First-principles data

Crystal & Symmetry & System & Theory & Remark & Result & experimental value \\
\hline
monoclinic Sc$_{2}$InN$_{3}$ & C2/m & strained +4.5% in shear between [001] and [010] & AM05 & - & computed smallest valence-to-conduction band gap at the same k-point 1.373 eV & - \\
tetragonal ordered Sn$_{0.5}$Ge$_{0.25}$Si$_{0.25}$ & P$\bar{4}$m2 & - & PW91 & - & formation enthalpy 0.10 eV per atom & - \\
CSi3O8 & C2/m & - & DFT-r2SCAN & doubtful: two programs disagree under PBEsol & lattice parameter along the a axis 8.554 Å & - \\
rhombohedral scandium aluminate & R32 & - & SevenNet-l3i5 (machine-learned potential) & without LO-TO splitting & highest phonon wavenumber at q = 0 (without LO–TO splitting) 670 cm-1 & - \\
hexagonal ScBN$_{2}$ & P$\bar{6}$m2 & - & rev-vdW-DF2 & - & formation enthalpy 0.22 eV per atom & - \\
wurtzite GaP & P63mc & +1.5% biaxial strain in the (11-20) plane & DFT-PBEsol & - & lattice parameter along the a axis 3.867 Å; lattice constant c 6.410 Å; mass density 4.076 g/cc; nearest-neighbor distance averaged over all atoms 2.361 Å; shortest bond length from Ga to its first coordination sphere 2.361 Å; longest Ga–X distance (X = first-shell neighbor) 2.388 Å & GaP (P63mc): a = 3.842, c = 6.335 Å (nanostructure, synchrotron X-ray diffraction); unstrained GaP (zinc blende, F-43m): density 4.138 g/cm³ \\
Ba3Ti2SnO9 & Pmm2 & - & MACE-MPA-0+D3(BJ) (machine-learned potential) & - & formation enthalpy -3.02 eV per atom & - \\
GeP & - & sheet, +2.4% biaxial strain in its plane & PW91 & doubtful & orientationally averaged effective hole mass (harmonic average) 1.722 mₑ & - \\